Computed values

[PBE] alpha-FeP4 (P21/c): mean atomic volume = 14.5 Å³ per atom; vs observed: FeP4 (C2221): volume 14.13 Å³/atom (diffraction)
[BLYP] Na3MoO4Cl (P4/nmm): mean atomic volume = 17.7 Å³ per atom; vs observed: volume 16.66 Å³/atom (296 K, diffraction)
[RPBE] skutterudite CoAs3 (Im-3): mean atomic volume = 18.0 Å³ per atom; vs observed: volume 17.20 Å³/atom (diffraction)
[PBEsol] calcite-type MnCO3: mean atomic volume = 10.0 Å³ per atom; vs observed: volume 10.32 Å³/atom (diffraction)